We ran PBEsol on tetragonal ZnPdTi₂ (space group P4/mmm) (fixed Mn₂PdZn cell) and found that its N(E) within ~0.4 eV of EF is 0.968 states/eV per atom.
We ran PBEsol on cubic Ti₂PbSrO₆ (space group Fm3̄m) and found that its unit-cell parameter a is 7.823 Å, its ρ is 6.750 g cm⁻³, its mean NN distance is 2.118 Å, its minimum first-shell coordination distance d_min of O is 1.956 Å and its largest O–ligand distance in the first coordination shell is 1.956 Å.
When trigonal ZnHgMgSe₃ (space group P3m1) is calculated with SevenNet-l3i5 (machine-learned potential), the formation energy per atom is -0.5 eV per atom.
We ran PBEsol on rhombohedral SnMg₂SiO₆ (space group R3) and found that its ρ is 4.821 g cm⁻³, its mean NN distance is 1.886 Å, its unit-cell parameter a is 5.046 Å, its lattice parameter c is 13.66 Å and its avg. NN distance at the Si site (6 neighbors) is 1.830 Å.
When monoclinic Al₆P₄SbAs (space group Cm) is calculated with GFN1-xTB (tight binding) (remark: without LO-TO splitting), the highest Γ-point phonon frequency is 418 1/cm.
We ran bond-order (force field) on wurtzite CdSe (under biaxial strain of +2.4% in the (0001) plane) (remark: without LO-TO splitting) and found that its highest Γ-point phonon frequency is 219 1/cm.
When GaAlP2 (space group P3m1) is calculated with PBEsol, the formation energy per atom is -0.5 eV per atom.
We ran LDA on hexagonal MoWS₂Te₂ (space group P6̄m2) and found that its lowest zone-center optical phonon frequency (negative if imaginary) is 28.91 1/cm.
We ran PBEsol on orthorhombic PdCoB (space group Fmmm) (fixed CoNiB cell) and found that its mean NN distance is 2.101 Å and its avg. NN distance at the Pd site (15 neighbors) is 2.437 Å.
Measurements on unstrained VS2 (P-3m1) find a highest zone-centre phonon of 390 cm⁻¹ (powder, 5 K, far-infrared absorption in a CsI pellet). We ran rev-vdW-DF2 on 1T-VS₂ (fixed TiS₂ cell) (remark: without LO-TO splitting) and found that its highest Γ-point phonon frequency is 340 1/cm.
We ran rigid-ion Morse (force field) on trigonal ordered Mg₀.₅Zn₀.₅O (space group P3m1) (under biaxial strain of -1% in the (101̄0) plane) and found that its strain energy Es is 2.158 meV atom⁻¹ and its average in-plane stress (tensile positive) is -3.771 GPa.
When orthorhombic ordered Ta₀.₂₅Nb₀.₇₅C (space group Pmm2) (under biaxial strain of +3.6% in the (100) plane) is calculated with PET-MAD-S 1.6 (machine-learned potential), the atomic volume is 12 Å3/atom.
We ran PBEsol on trigonal MgPbSb₄O₁₂ (space group P3̄1m) and found that its CBM effective mass is 0.36 m0.
Measurements on CdTe (wurtzite, P63mc) find a band gap of 1.53 eV (nanostructure, micro-photoluminescence). When hexagonal CdTe ((0001) in-plane biaxial strain of +3%, no out-of-plane cell relaxation) is calculated with revPBE, the calculated lowest direct bandgap is 0.466 eV.
When monoclinic SnGe₅Se₂Te₄ (space group Cm) is calculated with r2SCAN+rVV10, the calculated lowest direct bandgap is 0.715 eV.
When orthorhombic ordered PtGe₀.₅Si₀.₅ (space group Pmn2₁) is calculated with PBEsol (remark: without LO-TO splitting), the highest Γ-point phonon frequency is 392 1/cm.
We ran LDA on NiAs-type TiS (-0.5% axial strain in the [0001] direction) and found that its N(E) within ~0.2 eV of EF is 0.589 states/eV per atom, its average band velocity magnitude at EF is 2.902 10⁵ m/s, its strain energy Es is 0.345 meV atom⁻¹ and its applied uniaxial stress (σ > 0 for tension) is -1.338 GPa.
We ran LDA on trigonal Al₆CoIr₃ (space group P3m1) and found that its N(E) within ~0.2 eV of EF is 0.574 states/eV per atom.
We ran r2SCAN on trigonal In₂GaAsBi₂ (space group P3m1) (at a pressure of 2 GPa) and found that its N(E) within ~0.2 eV of EF is 0.048 states/eV per atom.
We ran PBE+D3(BJ) on rhombohedral InLiPCl (space group R3m) and found that its CBM effective mass is 0.46 m0.
When rhombohedral Al₄NiRhRu₂ (space group R3̄m) (-3% uniaxial deformation along [0001], cell otherwise fixed) is calculated with PET-OMat-S (machine-learned potential), the strain energy Es is 13.91 meV atom⁻¹ and the applied uniaxial stress (σ > 0 for tension) is -11.91 GPa.
When 1T-HfSe2 (space group P-3m1) (-1% uniaxial strain along [11-20]) is calculated with LDA, the atomic volume is 23 Å3/atom.
Measurements on unstrained MgSiO3 (Pbca) find a volume of 10.41 Å³/atom (diffraction). We ran PBEsol on monoclinic MgSiO₃ (space group Cm) (under biaxial strain of -1.5% in the (100) plane) and found that its atomic volume is 10 Å3/atom.
We ran PW91 on TiCrSb2 (space group P-3m1) (remark: doubtful) and found that its N(E) within ~0.2 eV of EF is 0.673 states/eV per atom, its average band velocity magnitude at EF is 2.381 10⁵ m/s, its near-EF spin polarization is 5.66 % and its maximum spin magnetic moment on a single atom is 3.075 μB.
When TiNbN2 (space group P4/mmm) is calculated with r2SCAN, the ρ is 6.883 g cm⁻³, the mean NN distance is 2.162 Å, the unit-cell parameter a is 3.069 Å, the lattice parameter c is 4.324 Å and the shortest interatomic distance involving Nb is 2.162 Å.
We ran PBEsol on ZrTaC2 (space group R-3m) (+1.2% uniaxial strain along [0001]) and found that its unit-cell parameter a is 3.198 Å, its lattice parameter c is 15.99 Å, its ρ is 10.41 g cm⁻³, its mean NN distance is 2.257 Å, its minimum first-shell coordination distance d_min of Zr is 2.321 Å and its largest Zr–ligand distance in the first coordination shell is 2.321 Å.
We ran r2SCAN on monoclinic VHg₂MnF₁₀ (space group P2₁/c) and found that its maximum spin magnetic moment on a single atom is 3.830 μB.
We ran PBEsol on orthorhombic NiMoSiGe (space group Pmm2) and found that its N(E) within ~0.4 eV of EF is 0.551 states/eV per atom.
We ran PBEsol on Ga2H3P3O9 (space group P63/m) and found that its calculated Eg is 5.1 eV.
When tetragonal Hf₂CTe₂ (space group I4/mmm) is calculated with r2SCAN+D3(BJ), the formation energy per atom is -0.7 eV per atom.
When tetragonal SnAs₂Te₄ (space group I4̄m2) is calculated with PBEsol, the N(E) within ~0.2 eV of EF is 0.586 states/eV per atom.
When trigonal ordered ZnS₀.₅Se₀.₅ (space group P3m1) (under biaxial strain of +3% in the (0001) plane) is calculated with PBEsol, the lowest zone-center optical phonon frequency (negative if imaginary) is 39.07 1/cm, the relative permittivity εr (electronic contribution, averaged over directions) is 6.807 and the zero-frequency electronic refractive index (directional average) is 2.609.